First-principles data

DFT-LDA gives orthorhombic CsCdI2Br [Pmmm] (+1.2% [010] uniaxial strain) a calculated band-gap energy of 1.13 eV.
GGA-PBEsol predicts that Mn2PtPd5 [P4/mmm] has a unit-cell edge length a of 3.848 Å, a length of lattice vector c of 7.722 Å, a mass per unit volume of 12.15 g/cm^3, an average distance from each atom to its closest neighbor of 2.721 Å, a shortest center-to-vertex distance in the Pt coordination polyhedron of 2.721 Å and a longest Pt bond length in the first coordination shell of 2.725 Å.
GGA-PBEsol gives tetragonal intermetallic Co2Cu [I4/mcm] (external pressure of 12 GPa) a density of states within about 0.2 eV of the Fermi energy of 1.081 states/eV per atom, a DOS spin polarization near EF of -69.64 % and a largest single-site spin moment (m_max) of 1.667 μB.
As measured, unstrained TlBiS2 (R-3m) has a volume of 26.59 Å³/atom (295 K, diffraction). r²SCAN gives rhombohedral thallium bismuth sulfide [R-3m] ((0001)-plane biaxial strain: +1.5%) an atomic volume of 27.6 Å3/atom.
EAM (force field) gives orthorhombic intermetallic Fe2PtNi5 [Pmmm] ((001)-plane biaxial strain: -1%) an atomic volume of 11.2 Å3/atom.
WC predicts that Cd4SeTe3 [Pmm2] (-3% biaxial strain in the (100) plane) has a me* of 0.05 m_0.
GGA-PBE gives a 2D slab of tungsten ditelluride a calculated smallest valence-to-conduction band gap at the same k-point of 1.204 eV.
HSE06@PBE predicts that tetragonal yttrium oxyiodide [P4/nmm] has a calculated band-gap energy of 4.45 eV.
PET-MAD-S 1.6 (machine-learned potential) gives orthorhombic NbZrSi2O8 [Amm2] (external pressure of 1.5 GPa) an atomic volume of 10.9 Å3/atom.
GGA-PBEsol gives monoclinic Nb2NPO [P2/m] an atomic volume of 17.3 Å3/atom.
PET-OMat-S (machine-learned potential) gives CdMnSe2 [Cm] a formation energy from the elements of -0.51 eV atom⁻¹.
MACE-MPA-0 (machine-learned potential) gives orthorhombic ordered HfSn0.5Si0.5O4 [Cmmm] an atomic volume of 11.4 Å3/atom.